Calculated properties

PBEsol gives Mo3Pt2Rh (P4/mmm, No. 123) (remark: doubtful) an e-ph resistivity at 300 K (I ∥ ab) of 18.37 μΩ cm, a c-axis electron-phonon resistivity at 300 K of 23.72 μΩ cm, an EPC constant λ of 0.697 and an electronic mean free path ℓ at 300 K of 6.660 nm.
r²SCAN gives Ge2Ru2SrY (P4mm, No. 99) (in the SrCaRu2Ge2 lattice) an e-ph resistivity at 300 K (I ∥ ab) of 90.32 μΩ cm, a c-axis electron-phonon resistivity at 300 K of 105.1 μΩ cm, an EPC constant λ of 0.399 and an electronic mean free path ℓ at 300 K of 2.762 nm.
r²SCAN gives NiPZn (P4/nmm, No. 129) an e-ph resistivity at 300 K (I ∥ ab) of 17.98 μΩ cm, a c-axis electron-phonon resistivity at 300 K of 26.92 μΩ cm, an EPC constant λ of 0.392 and an electronic mean free path ℓ at 300 K of 6.024 nm.
r²SCAN predicts that B2CLuNi2 (I4/mmm, No. 139) (+0.5% [001] uniaxial strain) has an e-ph resistivity at 300 K (I ∥ ab) of 46.93 μΩ cm, a c-axis electron-phonon resistivity at 300 K of 47.08 μΩ cm, an EPC constant λ of 1.336 and an electronic mean free path ℓ at 300 K of 2.710 nm. In the lab, unstrained B2CLuNi2 (I4/mmm) shows a resistivity of 46.8 μΩ cm (single crystal, in the basal plane, 295 K, in-plane resistivity), a resistivity of 47 μΩ cm (single crystal, 300 K) and an electron–phonon coupling constant of 1.14 (single crystal, by McMillan's formula, from Tc and the Debye temperature).
r²SCAN gives LaNi2P2 (I4/mmm, No. 139) (pressurized to 2.5 GPa) an e-ph resistivity at 300 K (I ∥ ab) of 32.59 μΩ cm, a c-axis electron-phonon resistivity at 300 K of 19.96 μΩ cm, an EPC constant λ of 0.401 and an electronic mean free path ℓ at 300 K of 6.868 nm. Measurements on LaNi2P2 (I4/mmm) at ambient pressure find a resistivity of 152 μΩ cm (polycrystal, 300 K, four-probe ac).
PBEsol predicts that HfPd3Zn2 (P4/mmm, No. 123) (in the NbPd3Zn2 lattice) has an e-ph resistivity at 300 K (I ∥ ab) of 11.40 μΩ cm, a c-axis electron-phonon resistivity at 300 K of 9.670 μΩ cm, an EPC constant λ of 0.295 and an electronic mean free path ℓ at 300 K of 12.54 nm.
r²SCAN gives NiPt2Ti (I4/mmm, No. 139) an e-ph resistivity at 300 K (I ∥ ab) of 19.41 μΩ cm, a c-axis electron-phonon resistivity at 300 K of 11.62 μΩ cm, an EPC constant λ of 0.209 and an electronic mean free path ℓ at 300 K of 9.403 nm.
r²SCAN gives CHfNTi (I41md, No. 109) an e-ph resistivity at 300 K (I ∥ ab) of 16.78 μΩ cm, a c-axis electron-phonon resistivity at 300 K of 26.20 μΩ cm, an EPC constant λ of 0.472 and an electronic mean free path ℓ at 300 K of 6.232 nm.
r²SCAN gives BaCu2P2 (I4/mmm, No. 139) an e-ph resistivity at 300 K (I ∥ ab) of 21.47 μΩ cm, a c-axis electron-phonon resistivity at 300 K of 42.93 μΩ cm, an EPC constant λ of 0.484 and an electronic mean free path ℓ at 300 K of 5.659 nm.
r²SCAN gives CaCdSi (P4/nmm, No. 129) (in the CaMgSi lattice) (remark: doubtful) an e-ph resistivity at 300 K (I ∥ ab) of 67.11 μΩ cm, a c-axis electron-phonon resistivity at 300 K of 147.4 μΩ cm, an EPC constant λ of 0.212 and an electronic mean free path ℓ at 300 K of 8.745 nm.
r²SCAN gives MoRhTaTi (P4mm, No. 99) an e-ph resistivity at 300 K (I ∥ ab) of 16.21 μΩ cm, a c-axis electron-phonon resistivity at 300 K of 32.99 μΩ cm, an EPC constant λ of 0.213 and an electronic mean free path ℓ at 300 K of 13.19 nm.
r²SCAN predicts that Ir6TiZr (P4/mmm, No. 123) has an e-ph resistivity at 300 K (I ∥ ab) of 14.35 μΩ cm, a c-axis electron-phonon resistivity at 300 K of 12.54 μΩ cm, an EPC constant λ of 0.408 and an electronic mean free path ℓ at 300 K of 8.117 nm.
PBEsol gives Cu4KS3 (P4/mmm, No. 123) an e-ph resistivity at 300 K (I ∥ ab) of 45.62 μΩ cm, a c-axis electron-phonon resistivity at 300 K of 262.8 μΩ cm, an EPC constant λ of 0.247 and an electronic mean free path ℓ at 300 K of 4.829 nm. Experimentally, it has a resistivity of 120 μΩ cm (single crystal, in the basal plane, 295 K, dc four-probe) and a resistivity of 250 μΩ cm (298 K).
r²SCAN gives Al5NbRh4 (P4/mmm, No. 123) (in the NbNi4Al5 lattice) an e-ph resistivity at 300 K (I ∥ ab) of 7.937 μΩ cm, a c-axis electron-phonon resistivity at 300 K of 10.23 μΩ cm, an EPC constant λ of 0.174 and an electronic mean free path ℓ at 300 K of 25.76 nm.
PBEsol predicts that AgBaGaMg2 (I4mm, No. 107) (in the BaMg2InGa lattice) has an e-ph resistivity at 300 K (I ∥ ab) of 58.84 μΩ cm, a c-axis electron-phonon resistivity at 300 K of 51.57 μΩ cm, an EPC constant λ of 0.846 and an electronic mean free path ℓ at 300 K of 3.091 nm.
r²SCAN gives Cu2NbSi4Zr (P4mm, No. 99) an e-ph resistivity at 300 K (I ∥ ab) of 15.60 μΩ cm, a c-axis electron-phonon resistivity at 300 K of 70.50 μΩ cm, an EPC constant λ of 0.196 and an electronic mean free path ℓ at 300 K of 16.27 nm.
r²SCAN predicts that ScHf2B6 (P6/mmm) has an e-ph resistivity at 300 K (I ∥ ab) of 5.711 μΩ cm, a c-axis electron-phonon resistivity at 300 K of 6.857 μΩ cm, an EPC constant λ of 0.204 and an electronic mean free path ℓ at 300 K of 24.93 nm.
r²SCAN gives Mg2NbAg3 (P4/mmm) (on the lattice of Mg2NbPd3) an e-ph resistivity at 300 K (I ∥ ab) of 6.889 μΩ cm, a c-axis electron-phonon resistivity at 300 K of 19.01 μΩ cm and an electronic mean free path ℓ at 300 K of 14.50 nm.
r²SCAN gives PtRh3 (P4/mmm, No. 123) an e-ph resistivity at 300 K (I ∥ ab) of 6.580 μΩ cm, a c-axis electron-phonon resistivity at 300 K of 7.747 μΩ cm, an EPC constant λ of 0.396 and an electronic mean free path ℓ at 300 K of 6.787 nm.
PBEsol gives Nb2Pd (I4/mcm, No. 140) (remark: doubtful) an e-ph resistivity at 300 K (I ∥ ab) of 107.4 μΩ cm, a c-axis electron-phonon resistivity at 300 K of 82.85 μΩ cm, an EPC constant λ of 1.166 and an electronic mean free path ℓ at 300 K of 1.271 nm.
r²SCAN gives MoTaC2 (P63/mmc) (on the lattice of MoVC2) an e-ph resistivity at 300 K (I ∥ ab) of 22.24 μΩ cm, a c-axis electron-phonon resistivity at 300 K of 52.73 μΩ cm, an EPC constant λ of 0.699 and an electronic mean free path ℓ at 300 K of 3.494 nm.
r²SCAN predicts that B2BaCu2 (I4/mmm, No. 139) has an e-ph resistivity at 300 K (I ∥ ab) of 14.00 μΩ cm, a c-axis electron-phonon resistivity at 300 K of 27.82 μΩ cm, an EPC constant λ of 0.402 and an electronic mean free path ℓ at 300 K of 7.945 nm.
r²SCAN predicts that Au2Sn2Sr (I4/mmm, No. 139) has an e-ph resistivity at 300 K (I ∥ ab) of 16.32 μΩ cm, a c-axis electron-phonon resistivity at 300 K of 33.47 μΩ cm, an EPC constant λ of 0.656 and an electronic mean free path ℓ at 300 K of 6.816 nm.
PBEsol predicts that Pt2Pd (I4/mmm) has an e-ph resistivity at 300 K (I ∥ ab) of 8.928 μΩ cm, a c-axis electron-phonon resistivity at 300 K of 9.029 μΩ cm, an EPC constant λ of 0.422 and an electronic mean free path ℓ at 300 K of 6.064 nm.
r²SCAN predicts that AsAuC2Ti4 (P-6m2, No. 187) has an e-ph resistivity at 300 K (I ∥ ab) of 54.84 μΩ cm, a c-axis electron-phonon resistivity at 300 K of 87.51 μΩ cm, an EPC constant λ of 0.911 and an electronic mean free path ℓ at 300 K of 2.888 nm.
r²SCAN gives BaCuPdSi (R3m, No. 160) an e-ph resistivity at 300 K (I ∥ ab) of 15.14 μΩ cm, a c-axis electron-phonon resistivity at 300 K of 358.8 μΩ cm, an EPC constant λ of 0.458 and an electronic mean free path ℓ at 300 K of 6.860 nm.
PBEsol predicts that AsGaTa (P4/nmm, No. 129) has an e-ph resistivity at 300 K (I ∥ ab) of 16.73 μΩ cm, a c-axis electron-phonon resistivity at 300 K of 49.22 μΩ cm, an EPC constant λ of 0.413 and an electronic mean free path ℓ at 300 K of 7.691 nm.
PBEsol gives BV (I41/amd, No. 141) an e-ph resistivity at 300 K (I ∥ ab) of 12.54 μΩ cm, a c-axis electron-phonon resistivity at 300 K of 11.78 μΩ cm, an EPC constant λ of 0.205 and an electronic mean free path ℓ at 300 K of 11.74 nm. In the lab, BV (CrB type, Cmcm) shows a resistivity of 35 μΩ cm.
r²SCAN gives CaSr2Zn (P4mm, No. 99) an e-ph resistivity at 300 K (I ∥ ab) of 30.29 μΩ cm, a c-axis electron-phonon resistivity at 300 K of 21.31 μΩ cm and an EPC constant λ of 0.251.
r²SCAN gives B2SeTeZr4 (P-6m2, No. 187) (in the Zr4C2TeSe lattice) an e-ph resistivity at 300 K (I ∥ ab) of 27.27 μΩ cm, a c-axis electron-phonon resistivity at 300 K of 79.83 μΩ cm, an EPC constant λ of 0.465 and an electronic mean free path ℓ at 300 K of 4.626 nm.
r²SCAN predicts that GeNNiSr (P4/nmm, No. 129) has an e-ph resistivity at 300 K (I ∥ ab) of 34.42 μΩ cm, a c-axis electron-phonon resistivity at 300 K of 84.29 μΩ cm, an EPC constant λ of 0.337 and an electronic mean free path ℓ at 300 K of 6.840 nm.
PBEsol predicts that trigonal BaSi2 has an e-ph resistivity at 300 K (I ∥ ab) of 22.71 μΩ cm, a c-axis electron-phonon resistivity at 300 K of 41.49 μΩ cm, an EPC constant λ of 0.418 and an electronic mean free path ℓ at 300 K of 7.867 nm.